Simulation summary

crystal & space group & system & functional & remark & result & measured \\
\hline
Pb$_3$SO$_4$I$_2$ & Amm2 & - & hybrid DFT (HSE06) & doubtful & hole eff. mass (directional harmonic avg.) 1.033 m₀ & - \\
Ca$_4$Ba$_3$O$_7$ & Immm & - & rigid-ion Morse (force field) & - & average volume per atom 17 A^3/atom & - \\
InPb$_2$O$_3$F & P4/nmm & - & DFT-PBEsol & - & wavenumber of the lowest-lying optical phonon at the Brillouin zone centre (negative if imaginary) -141.1 cm⁻¹; average ε$_∞$ 6.012; static refractive index n(0) averaged over directions 2.452 & - \\
GaNaGeO$_4$ & I-4 & - & DFT-PBEsol & - & elastic constant C$_{13}$ 38.28 GPa; elastic constant C$_{33}$ 47.59 GPa; elastic constant C$_{44}$ 31.58 GPa; isotropic Poisson ratio (VRH) 0.291; longitudinal wave velocity of the polycrystalline aggregate 4.514 km s⁻¹; isotropic aggregate V$_S$ 2.449 km s⁻¹ & - \\
MnTiTe$_4$ & P-3m1 & - & MS-B86bl & - & mean density of states in a window of roughly ±0.2 eV centred on E$_F$ 0.496 states/eV per atom; electron spin polarization in an energy window around E$_F$ 45.64 %; maximum site-projected spin moment 3.366 μB & - \\
Zn$_2$SnTl$_2$Te$_4$ & C2/m & - & HISS+SOC & - & calculated direct band gap 1.278 eV & - \\
HgYCsBr$_6$ & P312 & at p = 1 GPa & DFT (r2SCAN) & - & average ε$_∞$ 3.292; static refractive index n(0) averaged over directions 1.815; optical anisotropy Δn (n$_e$ − n$_o$) -0.126 & - \\
CuSr$_2$LiSb$_2$ & P-6m2 & in the LiSr$_2$CuAs$_2$ lattice & hybrid DFT (HSE06) & - & calculated energy band gap 0.6 eV & - \\
Zr2SnS2Se4 & P3m1 & +2.4% uniaxial strain along [11-20] & r²SCAN+D3(BJ) & - & wavenumber of the lowest-lying optical phonon at the Brillouin zone centre (negative if imaginary) 20.84 cm⁻¹ & - \\
NaAsS$_2$ & R-3m & in the NaAsSe$_2$ lattice & hybrid DFT (HSE06) & - & calculated direct band gap 2.211 eV & unstrained NaAsS2 (P21/c): band gap = 2.23 eV \\
CaCoF6 & R-3m & on the lattice of BaCoF6 & DFT (r2SCAN) & without LO-TO splitting & maximum zone-center phonon frequency (no LO-TO splitting) 530 cm⁻¹ & - \\
In$_2$Ni$_2$Sr & I4/mmm & - & BLYP & - & average volume per atom 22 A^3/atom & - \\
Al$_3$CuFe$_2$ & P4/mmm & - & WC & - & net spin moment 0.0 μB per atom & - \\
NaCsH$_2$I$_4$ & I422 & - & DFT (r2SCAN) & - & hole eff. mass (directional harmonic avg.) 0.865 m₀ & - \\
Li$_2$Sr$_2$AsPO$_8$ & Amm2 & - & DFT-PBEsol & - & electron band mass 0.56 m₀ & - \\
CrPt2Ni2 & C2/m & - & PBEsol+DMFT & not the ground state & largest paramagnetic-state d-shell local moment at long times 3.114 μB; largest instantaneous d-shell magnetic moment 3.471 μB & - \\
MgC$_2$ & P4$_2$/mnm & +1% (001) biaxial strain, out-of-plane dimension fixed & DFT (LDA) & - & wavenumber of the lowest-lying optical phonon at the Brillouin zone centre (negative if imaginary) -106.8 cm⁻¹; average ε$_∞$ 4.301; static refractive index n(0) averaged over directions 2.074; optical anisotropy Δn (n$_e$ − n$_o$) -0.164 & - \\
NiPdP & P-62m & in the FeNiP lattice & DFT-PBEsol & - & calculated energy band gap 0.0 eV & - \\
CsYO$_2$ & P6$_3$/mmc & - & DFT (r2SCAN) & without LO-TO splitting & maximum zone-center phonon frequency (no LO-TO splitting) 519 cm⁻¹ & - \\
Al$_5$N$_4$As & Imm2 & - & DFT-PBEsol & without LO-TO splitting & maximum zone-center phonon frequency (no LO-TO splitting) 727 cm⁻¹ & - \\
ScAl2 & P6/mmm & - & DFT (r2SCAN) & - & ρλ figure of merit for basal-plane transport 22.10 10⁻¹⁶ Ω m²; ρ$_{0λ}$ along c 10.20 10⁻¹⁶ Ω m² & - \\
MgIn2SnN4 & I-42m & - & r²SCAN+D3(BJ)-ATM & - & calculated direct band gap 0.690 eV & - \\
Zn$_2$HgCdSe$_4$ & Cm & uniaxial strain ∥ [100]: -1% & PET-MAD-S 1.6+D3(BJ) (machine-learned potential) & without LO-TO splitting & maximum zone-center phonon frequency (no LO-TO splitting) 213 cm⁻¹ & - \\
Cs$_2$LiNaS$_2$ & C2/m & - & PBEsol+D3(BJ) & - & electron band mass 0.31 m₀ & - \\
Rb4RhO4 & C2/m & - & DFT (LDA) & - & maximum site-projected spin moment 1.508 μB & - \\
CsRbKAt3 & C2/m & - & DFT-PBEsol & - & average volume per atom 52 A^3/atom & - \\
Mg3HfTi2Ir3Al3 & Imm2 & - & PET-OMAD-S+D3(BJ) (machine-learned potential) & - & compression modulus 157 GPa & - \\
Fe$_3$WSi$_2$ & P4/mmm & uniaxial strain ∥ [100]: -0.75% & DFT-PBEsol & - & wavenumber of the lowest-lying optical phonon at the Brillouin zone centre (negative if imaginary) 127.3 cm⁻¹ & - \\
RuCrTa$_2$ & P4/mmm & - & hybrid DFT (HSE06) & - & wavenumber of the lowest-lying optical phonon at the Brillouin zone centre (negative if imaginary) 103.3 cm⁻¹ & - \\
B2 MnPd & Pm-3m & +1.2% biaxial strain in the (001) plane & rev-vdW-DF2 & not the ground state & net spin moment 2.2 μB per atom & - \\
AlIn$_3$P$_3$As & Pmm2 & - & hybrid DFT (HSE06) & - & calculated energy band gap 1.6 eV & - \\
CaC$_4$S$_4$ & I4$_1$/amd & - & DFT (r2SCAN) & without LO-TO splitting & maximum zone-center phonon frequency (no LO-TO splitting) 2186 cm⁻¹ & - \\